Crystal  Symmetry  Case  measured  Theory  Remark  ω<sub>max</sub>(Γ) [cm⁻¹]
hexagonal LiO (dilithium peroxide)  P-6m2, hexagonal  at 8 GPa  LiO (P63/mmc) at ambient pressure: highest zone-centre phonon 790 cm⁻¹ (powder, Raman)  PBEsol  without LO-TO splitting  858